[EAM (force field)] Ag5Pd4 (Immm), -3% equibiaxial strain in (100): mean atomic volume = 15 Å3/atom
[MACE-MPA-0 (machine-learned potential)] PdRuVSi3 (Pmm2): mean atomic volume = 16 Å3/atom
[optB88-vdW] Nb2GeSTe (P3m1): mean atomic volume = 22 Å3/atom
[r2SCAN+D3(BJ)] CTe2 (Pnma): mean atomic volume = 35 Å3/atom
[MACE-MPA-0 (machine-learned potential)] YO2 (C2/m): mean atomic volume = 13 Å3/atom; vs experiment: YO2 (P21/c): volume 17.16 Å³/atom (diffraction)
[PBEsol] VTa2Si2 (P4/mbm): mean atomic volume = 15 Å3/atom
[TPSS] BiAgCs2Br6 (Fm-3m): mean atomic volume = 38 Å3/atom
[HSE06+D3] Sn2ZrS2Se4 (Cm): mean atomic volume = 26 Å3/atom
[r2SCAN+D3(BJ)] laitakarite (Bi4Se3), uniaxial strain ∥ [11-20]: +2.4%: mean atomic volume = 31 Å3/atom; vs experiment: unstrained Bi4Se3 (R-3m): volume 30.08 Å³/atom (diffraction)
[PBEsol] Mg2GeO4 (C2/m): mean atomic volume = 10 Å3/atom; vs experiment: Mg2GeO4 (Fd-3m): volume 10.01 Å³/atom (diffraction)
[PBEsol] In6BAs7 (R3m): mean atomic volume = 26 Å3/atom
[r²SCAN] In2Au4Ba3 (C2/m), uniaxial strain ∥ [010]: -2.4%: mean atomic volume = 29 Å3/atom
[GFN1-xTB (tight binding)] HfTi7O16 (P1), -1% uniaxial strain along [001]: mean atomic volume = 10 Å3/atom
[PBEsol] SnIn2GeTe4 (P1): mean atomic volume = 29 Å3/atom
[HSE06] In2Rh4HfSi (P4/mmm), -2% equibiaxial strain in (001): mean atomic volume = 15 Å3/atom
[PBEsol] L10 RhV, at p = 3 GPa: mean atomic volume = 13 Å3/atom; vs experiment: RhV (P4/mmm) at ambient pressure: volume 13.58 Å³/atom (diffraction)
[PET-MAD-S 1.6 (machine-learned potential)] Rh7Ir (Fm-3m): mean atomic volume = 14 Å3/atom
[SevenNet-l3i5 (machine-learned potential)] Co2P (Fm-3m): mean atomic volume = 12 Å3/atom; vs experiment: Co2P (Pnma): volume 10.92 Å³/atom (diffraction)
[PBEsol] Y2ScAlN4 (Cmmm): mean atomic volume = 12 Å3/atom
[optPBE-vdW] Cu2AlRh (Pmm2), -1% equibiaxial strain in (001): mean atomic volume = 13 Å3/atom
[HSEsol] AlB2-type ZrB2, uniaxial strain ∥ [1-100]: -1%: mean atomic volume = 10 Å3/atom; vs experiment: unstrained ZrB2 (P6/mmm): volume 10.18 Å³/atom (diffraction)
[r2SCAN+D3(BJ)] Ta2W2S7Te (P3m1): mean atomic volume = 19 Å3/atom
[r²SCAN] Mo5Hf (Cmmm): mean atomic volume = 16 Å3/atom
[SevenNet-0 (machine-learned potential)] CoPtCu2Al4 (P4mm): mean atomic volume = 13 Å3/atom
[MACE-MPA-0 (machine-learned potential)] NiFeRh2Zr8 (P42_12), -1.5% equibiaxial strain in (001): mean atomic volume = 19 Å3/atom
[PBEsol] TiZrSrBaO6 (F-43m), uniaxial strain ∥ [001]: +4.5%: mean atomic volume = 14 Å3/atom
[PBEsol] AlCuSSe (P1), P1-ordered, unlike-pair fraction 58% (remark: doubtful: it relaxed to a cell whose proportions differ from the given one's by over 8%): mean atomic volume = 20 Å3/atom
[HISS+SOC] Sn4Si9C (Cm), uniaxial strain ∥ [001]: -0.8%: mean atomic volume = 21 Å3/atom
[PBEsol] C14 NbCo2 (P63/mmc): mean atomic volume = 12 Å3/atom; vs experiment: NbCo2 (Fd-3m): volume 12.95 Å³/atom (diffraction)
[r²SCAN] ZnHgPbTe3 (I4mm), at p = 2 GPa: mean atomic volume = 28 Å3/atom
[PBEsol] InGeP (P3m1), -1.5% equibiaxial strain in (0001): mean atomic volume = 24 Å3/atom
[MACE-MPA-0 (machine-learned potential)] CuCo4Ta3 (Pmmm): mean atomic volume = 13 Å3/atom